Calculated properties

We ran PET-OMat-S (machine-learned potential) on tetragonal Rb$_{4}$KNaLi$_{2}$Te$_{4}$ (I$\bar{4}$2m, No. 121) and found that its shear modulus (Hill average) is 5.85 GPa, its Young's modulus (Hill average) is 15.56 GPa, its elastic constant C11 is 26.56 GPa, its elastic constant C12 is 8.19 GPa, its elastic constant C13 is 11.12 GPa and its elastic constant C33 is 23.24 GPa.
When MnCu4In (F-43m) (spins tetrahedral) is calculated with PBEsol (remark: doubtful), the energy relative to the parallel start is 65.41 meV per Mn atom.
When TaMoS2Te2 (R3m) is calculated with TASK, the density of states within about 0.2 eV of the Fermi level is 0.490 states/eV per atom.
We ran HSE06 on tetragonal Mg$_{3}$La$_{4}$Ag (P4/mmm, No. 123) (remark: doubtful: it includes the strain energy of another functional's geometry) and found that its energy of formation is -0.2 eV per atom.
We ran MACE-MPA-0+D3(BJ) (machine-learned potential) on monoclinic Cd$_{3}$Sn$_{3}$S$_{4}$Se$_{2}$ (C2/m, No. 12) and found that its volume is 23 Å³ per atom.
We ran PBEsol on hexagonal CaPt$_{6}$B$_{2}$ (P6/mmm, No. 191) (under an applied pressure of 1.5 GPa) and found that its volume is 16 Å³ per atom.
When C14H12N2O4 (P-1) (at 6 GPa) is calculated with LDA, the hole mass (harmonic mean over directions) is 3.291 m_e.
When PbSn4Te5 (C2/m) is calculated with r2SCAN, the density is 6.671 g/cm³, the mean distance to the nearest neighbour is 3.183 Å, the lattice constant a is 15.03 Å, the lattice constant b is 4.528 Å, the lattice constant c is 11.10 Å and the β of the conventional cell is 119.5 °.
We ran EAM (force field) on triclinic AlCo$_{2}$Cu$_{4}$ (P1, No. 1) and found that its lowest optical phonon at the zone centre (negative if imaginary) is 121.2 cm⁻¹.
We ran HSE06 on orthorhombic GaAl$_{3}$P$_{2}$As$_{2}$ (Amm2, No. 38) and found that its lattice constant a is 3.938 Å, its lattice constant b is 7.877 Å, its lattice constant c is 11.14 Å, its density is 3.483 g/cm³ and its mean distance to the nearest neighbour is 2.398 Å.
When triclinic C$_{12}$H$_{10}$Cl$_{2}$HgN$_{2}$O$_{4}$ (P$\bar{1}$, No. 2) (ε$_{biax}$ = -3% in the (001) plane) is calculated with r²SCANh, the computed band gap is 3.5 eV.
When orthorhombic PbSn$_{2}$ZnTe$_{4}$ (Pmm2, No. 25) is calculated with SevenNet-0 (machine-learned potential) (remark: without LO-TO splitting), the top optical phonon is 137 cm⁻¹.
We ran r²SCAN+rVV10 on orthorhombic TaSi (Cmmm, No. 65) (remark: doubtful: it includes the strain energy of another functional's geometry) and found that its energy of formation is -0.2 eV per atom.
We ran HSE12s on monoclinic Cu$_{4}$CdSnS$_{6}$ (P2/m, No. 10) and found that its density of states within about 0.4 eV of the Fermi level is 0.250 states/eV per atom.
We ran r2SCAN on AlGa3AsSb3 (P3m1) (+2% biaxial strain in the (0001) plane, other dimensions held) and found that its mean distance to the nearest neighbour is 2.616 Å, its shortest distance from Sb to its first shell of neighbours is 2.664 Å and its longest distance from Sb to its first shell of neighbours is 2.696 Å.
We ran PET-OMat-S (machine-learned potential) on tetragonal MoRhNi$_{2}$ (P4/mmm, No. 123) and found that its bulk modulus is 233 GPa.
We ran HSE06 on rhombohedral MoSbF$_{6}$ (R$\bar{3}$, No. 148) (remark: doubtful: it relaxed to a cell whose proportions differ from the given one's by over 8%) and found that its volume is 18 Å³ per atom.
When hexagonal manganese disulphide (P6$_{3}$mc, No. 186) is calculated with LDA+SOC, the net moment is 0.9 μB per atom.
When orthorhombic Mo$_{2}$NbSnS$_{8}$ (Amm2, No. 38) (uniaxially strained by -2.4% along [001]) is calculated with HSE06+D3(BJ), the density of states within about 0.4 eV of the Fermi level is 0.240 states/eV per atom, the energy relative to the unstrained cell is 4.480 meV/atom and the uniaxial stress, positive in tension is -3.336 GPa.
We ran r2SCAN on orthorhombic TiAl$_{2}$ (Cmmm, No. 65) (ε$_{biax}$ = +0.75% in the (100) plane) and found that its lattice constant a is 3.895 Å, its lattice constant b is 12.17 Å, its lattice constant c is 4.020 Å, its density is 3.550 g/cm³, its mean distance to the nearest neighbour is 2.726 Å and its shortest distance from Al to its first shell of neighbours is 2.710 Å. When TiAl2 (Cmmm) is measured, a = 3.959, b = 12.094 Å (diffraction, on the paper's own axes). When unstrained TiAl2 (I41/amd) is measured, the density is 3.512 g/cm³ (X-ray density).
When tetragonal Sr$_{5}$Ag (P4/mmm, No. 123) is calculated with vdW-DF-cx, the density of states within about 0.2 eV of the Fermi level is 1.085 states/eV per atom.
When ZnGaNO (Pca21) (-3% uniaxial strain along [100]) is calculated with PBEsol, the hole mass (harmonic mean over directions) is 0.424 m_e, the energy relative to the unstrained cell is 6.641 meV/atom and the uniaxial stress, positive in tension is -5.876 GPa.
We ran r2SCAN on tetragonal CrHf$_{2}$NbN$_{4}$ (I$\bar{4}$m2, No. 119) (constrained to the CrTi$_{2}$NbN$_{4}$ lattice) and found that its density of states within about 0.2 eV of the Fermi level is 0.299 states/eV per atom, its spin polarisation near the Fermi level is 15.69 % and its largest spin moment on one atom is 2.874 μB.
When tetragonal La$_{2}$RhPt$_{3}$Si$_{4}$ (P$\bar{4}$m2, No. 115) is calculated with PBEsol (remark: doubtful), the density of states within about 0.2 eV of the Fermi level is 0.569 states/eV per atom.